How well do first-principles methods describe NdFeSi2 (Cmcm)?

### Volume
| source | value | notes |
|---|---|---|
| r2SCAN meta-GGA | 17.74 Å³/atom | calculated |
| experiment | 17.18 Å³/atom | diffraction |
| experiment | 17.35 Å³/atom | diffraction |